HSE06 run on Fe4Ga3Ge (space group P4/mmm) (remark: doubtful: it relaxed to a cell whose proportions differ from the given one's by over 8%) finished: V/N = 12.8 Å³/atom
MACE-MPA-0 (machine-learned potential) run on Ti2Cr2CN3 (space group Cmm2), +1% uniaxial strain along [001] finished: V/N = 9.0 Å³/atom
r2SCAN run on In2CsP (space group I41/amd, #141) finished: V/N = 46.9 Å³/atom
r2SCAN run on PdNi2AgIn2 (space group Cmmm) finished: V/N = 17.9 Å³/atom
PET-OMAD-S (machine-learned potential) run on Al6O (space group R-3m, #166) finished: V/N = 21.4 Å³/atom
PBEsol run on MgCoMn2 (space group F-43m, #216) (remark: not the ground state) finished: V/N = 13.0 Å³/atom
r2SCAN run on La2MgN3 (space group Immm) finished: V/N = 16.1 Å³/atom
GFN1-xTB (tight binding) run on Cu6Pb (space group R-3m) (remark: doubtful: it relaxed to a cell whose proportions differ from the given one's by over 8%) finished: V/N = 15.9 Å³/atom
HISS run on TiRhPtCu (space group Pmmm), at 4.5 GPa finished: V/N = 13.4 Å³/atom
PBEsol run on ZnCu2SiSSe3 (space group P1, #1) finished: V/N = 20.0 Å³/atom
LAK run on AgLi2F3 (space group P-3m1, #164), pressurized to 4.5 GPa finished: V/N = 9.7 Å³/atom
HSE06 run on Al2GaMn (space group I4/mmm, #139) (remark: doubtful) finished: V/N = 16.0 Å³/atom
r2SCAN run on Ga8As3Sb5 (space group P3m1, #156) finished: V/N = 26.6 Å³/atom
SevenNet-0 (machine-learned potential) run on Hg2Zn3SeTe4 (space group R3m, #160) finished: V/N = 31.1 Å³/atom
HSE06 run on Be2Zn2STe3 (space group Pmm2), at 1 GPa finished: V/N = 22.8 Å³/atom
PET-MAD-S 1.6+D3(BJ) (machine-learned potential) run on C8H16N2O8S2 (space group P-1, #2), pressurized to 6 GPa finished: V/N = 7.5 Å³/atom [observed: C8H16N2O8S2 (P-1) at ambient pressure: volume 9.32 Å³/atom (295 K, diffraction)]
PBEsol run on SrMgYTaO6 (space group F-43m) finished: V/N = 12.1 Å³/atom
PBEsol run on RhLi7 (space group Fm-3m) (remark: doubtful) finished: V/N = 15.2 Å³/atom
r2SCAN+rVV10 run on VWSTe3 (space group P3m1, #156), without spin polarization finished: V/N = 23.5 Å³/atom
GFN1-xTB (tight binding) run on AlGa3P2As2 (space group Cm), at 1 GPa finished: V/N = 22.4 Å³/atom
LDA run on L10 FePt (space group P4/mmm) finished: V/N = 13.0 Å³/atom [observed: volume 13.80 Å³/atom (diffraction)]
r2SCAN run on Co3Pd5 (space group Pmm2) finished: V/N = 13.6 Å³/atom
r2SCAN-L run on Al3Pt2 (space group P63/mmc, #194) finished: V/N = 17.1 Å³/atom
HSE06 run on H8N2ClF (space group F-43m, #216) finished: V/N = 8.0 Å³/atom